{"formula": "La3Pd2Ge2", "sg": "Immm, No. 71", "xc": "r2SCAN meta-GGA", "heat of formation [eV atom⁻¹]": -0.92}
{"formula": "SrCaSnP2", "sg": "Cmc21, No. 36", "xc": "AM05", "heat of formation [eV atom⁻¹]": -0.85}
{"formula": "ordered CdS0.25Se0.5Te0.25", "sg": "Amm2, No. 38", "case": "at 2 gigapascals", "xc": "LC-ωPBE", "theoretical energy band gap [eV]": 5.69}
{"formula": "Cs2AgSnBr5Cl", "sg": "I4mm, No. 107", "xc": "DFT-LDA", "volume per atom [Å3/atom]": 31.5}
{"formula": "CdSn3TeSe3", "sg": "Amm2, No. 38", "xc": "r2SCAN meta-GGA", "theoretical energy band gap [eV]": 0.00}
{"formula": "FeCoB2", "sg": "Amm2, No. 38", "xc": "DFT (PBEsol)", "unit cell dimension a [Å]": 3.001, "b [Å]": 2.831, "unit cell dimension c [Å]": 7.255, "volumetric mass density [g/cc]": 7.351, "average nearest-neighbor distance [Å]": 1.959, "minimum distance from Co to its nearest neighbors [Å]": 2.083}
{"formula": "SbInF6", "sg": "R-3, No. 148", "xc": "DFT (PBEsol)", "remark": "doubtful: it relaxed to a cell whose proportions differ from the given one's by over 8%", "lowest optical-branch frequency at the BZ center (negative for an imaginary mode) [cm^-1]": 73.36}
{"formula": "HfMn3Ga8", "sg": "P3m1", "xc": "rev-vdW-DF2", "theoretical energy band gap [eV]": 0.00}
{"formula": "KRuBi2O6", "sg": "R3", "case": "-3.6% biaxial strain in the (0001) plane", "xc": "DFT (PBEsol)", "magnetic moment per atom [μB/atom]": 0.11}
{"formula": "1T-tantalum ditelluride", "sg": "P-3m1, No. 164", "xc": "rev-vdW-DF2", "D(E) averaged from about 0.2 eV below to about 0.2 eV above E_F [states/eV per atom]": 0.614, "average v_F [10⁵ m/s]": 5.058, "polycrystalline shear modulus in the Voigt-Reuss-Hill approximation [GPa]": 25.71, "Hill-averaged Young's modulus [GPa]": 62.72, "C11 [GPa]": 105.9, "C12 [GPa]": 21.16}
{"formula": "IrCoSi", "sg": "P4/nmm, No. 129", "xc": "SevenNet-l3i5 (machine-learned potential)", "volume per atom [Å3/atom]": 12.4}
{"formula": "FePdAs", "sg": "P4/nmm, No. 129", "case": "fixed FePdP cell", "xc": "HSE12s", "magnetic moment per atom [μB/atom]": 0.67}
{"formula": "silver indium selenide", "sg": "Amm2, No. 38", "xc": "PET-OMat-S (machine-learned potential)", "bulk modulus B_0 [GPa]": 41, "experimental value": "AgInSe2 (chalcopyrite, I-42d): bulk modulus 42 GPa"}
{"formula": "W3Se3S2Te", "sg": "Cm", "case": "+6.75% shear strain between [100] and [010]", "xc": "vdW-DF3-opt1", "hole effective mass m_h* harmonically averaged over directions [m_0]": 0.900}
{"formula": "YHfFe2CGe2", "sg": "Cm", "case": "at 2.5 GPa", "xc": "WC", "D(E) averaged from about 0.2 eV below to about 0.2 eV above E_F [states/eV per atom]": 0.510}
{"formula": "Mo2VSe6", "sg": "C2/m", "xc": "rev-vdW-DF2", "volumetric mass density [g/cc]": 6.375, "average nearest-neighbor distance [Å]": 2.495, "unit cell dimension a [Å]": 16.26, "b [Å]": 3.293, "unit cell dimension c [Å]": 7.525, "lattice parameter β (conventional cell) [degrees]": 112.1}
{"formula": "ordered Zr0.75Ti0.25O2", "sg": "P-43m, No. 215", "case": "+2.4% isotropic strain within the (001) plane", "xc": "HSE06 hybrid DFT", "remark": "doubtful", "electron effective mass m* [m_0]": 2.37}
{"formula": "Zr4N3", "sg": "Cmmm, No. 65", "xc": "DFT (PBEsol)", "D(E) averaged from about 0.2 eV below to about 0.2 eV above E_F [states/eV per atom]": 0.397}
{"formula": "TiRuAl", "sg": "Amm2, No. 38", "case": "-3% strain applied along the [001] axis", "xc": "rev-vdW-DF2", "volume per atom [Å3/atom]": 15.3}
{"formula": "Fe2Co2Al3Si", "sg": "P4/mmm, No. 123", "case": "ordered P4/mmm structure with 8% unlike-atom pairs", "xc": "r2SCAN meta-GGA", "remark": "doubtful: the run may have ended in a false, metastable or unconverged electronic or spin state", "spin polarisation in the vicinity of the Fermi level [%]": 23.44}
{"formula": "Hf5WCo4", "sg": "P4/mmm, No. 123", "xc": "DFT (PBEsol)", "magnetic moment per atom [μB/atom]": 0.15}
{"formula": "LiYbTe2", "sg": "R-3m, No. 166", "xc": "HSE06 hybrid DFT", "remark": "4f levels left out", "theoretical energy band gap [eV]": 1.65}
{"formula": "CdZnGeSe4", "sg": "I-4", "case": "-1.5% biaxial strain in the (001) plane", "xc": "HSE06 hybrid DFT", "unit cell dimension a [Å]": 5.462, "unit cell dimension c [Å]": 12.02, "volumetric mass density [g/cc]": 5.245, "average nearest-neighbor distance [Å]": 2.425, "minimum distance from Ge to its nearest neighbors [Å]": 2.369, "longest center-to-vertex distance in the Ge coordination polyhedron [Å]": 2.369}
{"formula": "Hf3NbO8", "sg": "Cmmm, No. 65", "case": "+3% strain applied along the [010] axis", "xc": "optPBE-vdW", "D(E) averaged from about 0.4 eV below to about 0.4 eV above E_F [states/eV per atom]": 0.410}
{"formula": "trirutile zinc tantalate", "xc": "DFT-LDA", "remark": "doubtful: it includes the strain energy of another functional's geometry", "heat of formation [eV atom⁻¹]": -2.87}
{"formula": "Sc3UCo6Ge2", "sg": "P3m1", "case": "+2% biaxial strain in the (0001) plane", "xc": "r2SCAN meta-GGA", "strain perpendicular to the (0001) plane [%]": -1.476}
{"formula": "sulfur", "sg": "P21/c, No. 14", "xc": "rev-vdW-DF2", "remark": "doubtful", "hole effective mass m_h* harmonically averaged over directions [m_0]": 1.604}
{"formula": "P", "sg": "R-3m", "xc": "vdW-DF2", "volume per atom [Å3/atom]": 29.6, "experimental value": "P (Cmce): volume 19.03 Å³/atom (293 K, diffraction)"}
{"formula": "ZnGa2S2TeSe", "sg": "P1", "xc": "RS-DDH", "theoretical energy band gap [eV]": 2.41}
{"formula": "V2Co3NiSi6", "sg": "R3m, No. 160", "xc": "r2SCAN meta-GGA", "D(E) averaged from about 0.4 eV below to about 0.4 eV above E_F [states/eV per atom]": 0.394}
{"formula": "Ag6SbNbS8", "sg": "P-4m2, No. 115", "xc": "r2SCAN meta-GGA", "volume per atom [Å3/atom]": 30.1}
{"formula": "ScFe2Ga4", "sg": "I4/mmm, No. 139", "xc": "MACE-MPA-0 (machine-learned potential)", "polycrystalline shear modulus in the Voigt-Reuss-Hill approximation [GPa]": 58.09, "Hill-averaged Young's modulus [GPa]": 147.2, "C11 [GPa]": 174.8, "C12 [GPa]": 76.41, "C13 [GPa]": 54.10, "C33 [GPa]": 230.2}